formula	space group	system	theory	remark	result	experiment
RbNaZnF6	P312	-	DFT-PBEsol	doubtful: a missing or small moment may come from starting with too little spin, or none	energy of formation -1.94 eV/atom	-
Mg6Ti2NbPb3	C2/m	-	DFT-PBEsol	-	volume 20.1 Å³/atom	-
Ni3Sb	P63/mmc	-	DFT-PBEsol	-	density of states within about 0.4 eV of the Fermi level 0.801 states/eV per atom; highest zone-centre vibration of the computed cell 265.1 cm⁻¹	-
CsCu4P3	R-3m	-	optB86b-vdW	-	volume 18.5 Å³/atom	-
C54 TiSi2	-	+2% biaxial strain parallel to (010), zero out-of-plane strain	DFT-r2SCAN	-	density of states within about 0.2 eV of the Fermi level 0.360 states/eV per atom; Drude plasma energy (mean over directions) 5.193 eV; resistivity times mean free path, ρλ (mean over directions) 12.39 10⁻¹⁶ Ω m²; energy relative to the unstrained cell 15.75 meV/atom; mean in-plane stress, positive in tension 8.462 GPa	unstrained TiSi2 (Fddd): plasma energy = 4.2 eV (Drude fit to optical constants)
TiVTa2C4	P2/m	-	PET-MAD-S 1.6 (machine-learned potential)	-	shear modulus (Hill average) 168.4 GPa; Young's modulus (Hill average) 408.1 GPa; Poisson's ratio (Hill average) 0.212; longitudinal speed of sound in a polycrystal 6.711 km/s; transverse speed of sound in a polycrystal 4.058 km/s; elastic Debye temperature 613.3 K	-
Cd2Ga2O5	R3m	-	DFT-r2SCAN	-	density 6.548 g/cm³; mean distance to the nearest neighbour 2.031 Å; lattice constant a 3.274 Å; lattice constant c 36.42 Å; mean distance from the Cd site to its 4 nearest neighbours 2.147 Å	-
Mg2Sb2Se3SI2	Cm	-	r2SCAN+SOC	-	theoretical band gap 1.40 eV	-
VFe3	Pm-3m	uniaxial strain ∥ [111]: +1%	DFT-r2SCAN	doubtful	density of states within about 0.2 eV of the Fermi level 0.782 states/eV per atom; mean Fermi velocity 2.463 10⁵ m/s; spin polarisation near the Fermi level -92.39 %; largest spin moment on one atom 2.396 μB; energy relative to the unstrained cell -3.462 meV/atom; uniaxial stress, positive in tension -4.968 GPa	-
Si5Ge	P21	-	DFT-PBEsol	-	mean electronic relative permittivity 26.02; long-wavelength refractive index (mean over directions) 5.101	-
BaLa2ZrO6	R3	-	mBEEF	-	energy of formation -3.61 eV/atom	-
Co2NiGa3	P4/mmm	-	DFT-PBEsol	-	volume 11.6 Å³/atom	-